DFT (r2SCAN) run on Mg1 Po1 [#216], (331) surface (remark: may be polar) finished: surface energy = 0.43 J m⁻²
Boltzmann equation in PET-OMAD, on a structure that the potential relaxed and DFT didn't run on Cs1 Te3 Y1 Zn1 [#63], temperature: 300 finished: off-diagonal fraction κOD/κL at room temperature (phonon Boltzmann transport, MLFF) = 11.00 %, τ_4ph⁻¹/τ_tot⁻¹ for heat-carrying phonons at room temperature (machine-learned potential, Boltzmann equation) = 16.0 %, MLIP-BTE mean free path Λ50 at 50% thermal conductivity accumulation at room temperature = 6.9 nm, lattice contribution to the a-axis thermal conductivity at room temperature (MLFF + BTE) = 1.28 W/(m·K), b-axis lattice thermal conductivity at room temperature (machine-learned interatomic potential, phonon BTE) = 0.30 W/(m·K), κL along c at room temperature (MLIP-BTE) = 0.95 W/(m·K)
DFT (r2SCAN) run on C4 Hf4 Zr1 [#12] finished: crystallographic density Dx = 11.20 g/cm3, energy relative to competing phases = 15 meV per atom, cohesive energy (E_coh) = 7.84 eV/atom, N(EF) = 0.23 per eV per atom
DFT (r2SCAN) run on rocksalt YAs finished: V/N = 24.7 Å^3/atom [measured: volume 24.21 Å³/atom (diffraction)]
DFT (r2SCAN) run on Rh1 S1 Sb1 [#198], (110) surface finished: surface energy = 1.36 J m⁻²
DFT (r2SCAN) run on Co1 Os1 [#51] finished: rigidity modulus = 155 GPa, Young's modulus = 397 GPa
Boltzmann equation in r2SCAN+rVV10 run on ScInS3 [R3m], temperature: 300 finished: Tr(κL)/3 at room temperature from DFT (r2SCAN) and the Boltzmann transport equation = 9.97 W/(m·K), κ_lat along the lowest-conductivity axis (T = 300 K, r2SCAN+rVV10) = 2.15 W/(m·K), κL anisotropy (max/min) at room temperature from the r²SCAN phonon BTE = 6.46, mean fractional phonon linewidth ⟨Γ/ω⟩ at room temperature from vdW-corrected r²SCAN = 1.2 %, Wigner coherence term as a fraction of the total lattice thermal conductivity at room temperature (r2SCAN, Boltzmann transport) = 0.69 %
DFT (r2SCAN) run on In2 N3 Zr5 [#166], (01-15) surface finished: electron work function = 3.57 eV